DFT results

- purple plague (AuAl2) in Fm-3m: DFT (r2SCAN) volume 18.1 Å³ per atom [experiment: volume = 18.00 Å³/atom (diffraction)]
- PbSn₅O₈ in P-1, no. 2: DFT (r2SCAN) (remark: doubtful: it includes the strain energy of another functional's geometry) energy of mixing from Sn3O4 and Pb3O4 in the P21/c structure 107.7 meV/atom
- Ru2Cu2Co in Immm, on the lattice of Ru2Rh2Co: PET-OMat-S (machine-learned potential) lowest optical phonon at the zone centre (negative if imaginary) 96.81 cm⁻¹
- NbRb₃Se₃Te in R3m, no. 160: DFT (PBEsol) volume 36.0 Å³ per atom
- BeK₂Rb₂As₂ in R-3m, no. 166: DFT-LDA mean electron mass 0.25 electron masses
- monoclinic TaBiBa₂O₆: HSEsol computed band gap 3.48 eV [experiment: TaBiBa2O6 (R-3): band gap = 3.2 eV (film, 40 nm, optical absorption)]
- ScYGe₂O₇ in C2, no. 5: DFT (r2SCAN) mean electron mass 0.48 electron masses
- stannite-type ZnAg₂GeS₄: vdW-DF-cx energy of formation -0.42 eV per atom [experiment: ZnAg2GeS4 (phase not stated): formation enthalpy = -449.2 kJ/mol (298 K)]
- Ag₃Ni in Pmmm, no. 47: hybrid DFT (HSE06) transverse speed of sound in a polycrystal 1.607 km/s, elastic Debye temperature 215.3 K
- Ni₂CoFe in P4/mmm, no. 123, +1% isotropic strain within the (001) plane: hybrid DFT (HSE06) (remark: without LO-TO splitting) top optical phonon 295 cm⁻¹
- Bi₂Si₂O₇ in C2/m, no. 12: PBEsol+D3(BJ) mean electron mass 0.67 electron masses
- TaNbCN in P-6m2: hybrid DFT (HSE06) (remark: doubtful: it includes the strain energy of another functional's geometry) energy of formation -0.78 eV per atom
- InNi₂ in Fd-3m, no. 227: N12-SX density of states within about 0.2 eV of the Fermi level 0.675 states/eV per atom
- Mo₂HfO₈ in P-3m1, no. 164, -1.2% isotropic strain within the (0001) plane: rVV10 volume 16.2 Å³ per atom
- Zn2GaAl in C2/m, at 4 GPa: MACE-MPA-0 (machine-learned potential) volume 15.6 Å³ per atom
- Na2LiCe3S6 in C2/m: DFT (PBEsol) mean distance from Na to its 6 nearest neighbours 2.887 Å, mean distance from Li to its 6 nearest neighbours 2.838 Å
- TiGeO₄ in I-4m2, no. 119, -3.6% isotropic strain within the (110) plane: SevenNet-l3i5 (machine-learned potential) volume 11.0 Å³ per atom
- MnCo in Pm-3m, no. 221: DFT (PBEsol) volume 11.1 Å³ per atom
- AlInN₂ in R-3m, no. 166, external pressure of 12 GPa: hybrid DFT (HSE06) computed smallest direct gap 3.960 eV [experiment: Al0.5In0.5N (alloy, wurtzite, P63mc): optical gap = 2.56 eV (film, sputtered on sapphire, degenerate n-type 10^20-10^21 cm-3, Burstein-Moss shifted)]
- PtNb₂ in I4/mcm, no. 140, -0.8% isotropic strain within the (001) plane: DFT (r2SCAN) lattice constant a 6.340 Å, lattice constant c 5.231 Å, density 12.03 g/cm³, mean distance to the nearest neighbour 2.692 Å, shortest distance from Nb to its first shell of neighbours 2.731 Å, longest distance from Nb to its first shell of neighbours 2.739 Å
- Li₂GeSe₃ in Imm2, no. 44, +1% isotropic strain within the (001) plane: DFT (PBEsol) (remark: without LO-TO splitting) top optical phonon 361 cm⁻¹
- TaCs₃S₂Se₂ in Fmm2, no. 42: r2SCAN+D3(BJ) mean electronic relative permittivity 3.469, long-wavelength refractive index (mean over directions) 1.862
- Si₃Ge₃N₈ in R-3m, no. 166, lattice parameters set to Zr₃Si₃N₈ values: HISS+SOC computed band gap 3.05 eV
- WV in Fd-3m, no. 227: PET-OMat-S (machine-learned potential) volume 14.8 Å³ per atom